Computed values

Compound; Symmetry; Functional; Remark; Formation energy [eV per atom]; lab value
Ga3AlSb4 (gallium aluminum antimonide); Cm, #8; PBE+D4; doubtful: it includes the strain energy of another functional's geometry; -0.10; -
La-Cu-Ni compound LaCu2Ni3; P6/mmm, #191; GGA-PBEsol; -; -0.24; formation enthalpy -128.3 kJ/mol (298 K)
Ni-Pt compound NiPt; P-6m2, #187; GGA-PBEsol; -; -0.01; NiPt (P4/mmm): formation enthalpy -19 kJ/mol (298 K, calorimetry)
Ag-Cu-Au-In compound Ag3CuAu2In2; Pmm2, #25; r2SCAN+rVV10; doubtful: it includes the strain energy of another functional's geometry; 0.03; -